First-principles data

Ce3CoSn (Pm-3m, #221) was studied in mBEEF, where its calculated E_gap equals 0.0 eV.
Within optB88-vdW, Sc3Se2Te2 (C2/m, #12) (remark: doubtful: it includes the strain energy of another functional's geometry) is found to have an E_f of -1.5 eV/atom.
Within PBEsol, ZrGeO4 (I41/a) (+4.5% biaxial strain in the (001) plane) is found to have an average volume per atom of 11 Å3/atom. Experiment gives unstrained ZrGeO4 (I41/a) a volume of 10.41 Å³/atom (diffraction).
MgNi2P2 (I4/mmm, #139) was studied in HSE06, where its calculated E_gap equals 0.0 eV.
Within r2SCAN, Rb2ScInI4Br2 (P-1) is found to have a static ε_r of 13.
Within PBEsol, HfAu4Zn (P-1, #2) is found to have an average volume per atom of 17 Å3/atom.
Within PBEsol, HfTiMnPt (P4mm) is found to have a bulk modulus of 197 GPa.
Within PET-MAD-S 1.6 (machine-learned potential), Na2LiTlI4 (Cmmm, #65) (-1% biaxial strain in the (010) plane) is found to have an E(ε) − E(0) of 0.902 meV atom⁻¹ and an average in-plane stress (tensile positive) of -0.432 GPa.
TaNbInC (P-6m2) was studied in HSE03, where its average volume per atom equals 16 Å3/atom.
Within MACE-MPA-0 (machine-learned potential), CaAg2GaGe (I4mm) is found to have a modulus of rigidity (Hill average) of 19.45 GPa, a Hill Young's modulus E_H of 52.19 GPa, an elastic stiffness coefficient c11 of 78.01 GPa, an elastic stiffness coefficient c12 of 34.32 GPa, an elastic stiffness coefficient c13 of 48.59 GPa and an elastic stiffness coefficient c33 of 77.82 GPa.
Within r2SCAN, rutile-type ZrO2 (P42/mnm) is found to have an average volume per atom of 13 Å3/atom. In the lab, ZrO2 (P21/c) shows a volume of 11.88 Å³/atom (diffraction).
Within TASK, YAlV2O8 (I-4, #82) (remark: doubtful) is found to have a hole effective mass (harmonic mean over directions) of 1.839 m0.
Ti2NbAl5 (I4/mmm, #139) was studied in PBEsol, where its DOS within ~0.2 eV of E_F equals 0.622 states/eV per atom, its modulus of rigidity (Hill average) equals 80.17 GPa, its Hill Young's modulus E_H equals 198.4 GPa, its elastic stiffness coefficient c11 equals 193.2 GPa, its elastic stiffness coefficient c12 equals 100.5 GPa and its elastic stiffness coefficient c13 equals 85.22 GPa.
Within r2SCAN, CsRb5Cl2Br4 (C2/m) is found to have an E_f of -2.1 eV/atom.
Within MACE-MPA-0 (machine-learned potential), InAl2BSb4 (R3m, #160) is found to have a frequency of the lowest Γ-point optical mode (negative values denote imaginary frequencies) of 32.70 cm-1.
Within PET-OMat-S (machine-learned potential), KCoO2 (P4/nmm, #129) (+1% biaxial strain in the (001) plane) (remark: not the ground state) is found to have an average volume per atom of 15 Å3/atom. In the lab, unstrained KCoO2 (P4/nmm) shows a volume of 14.36 Å³/atom (diffraction).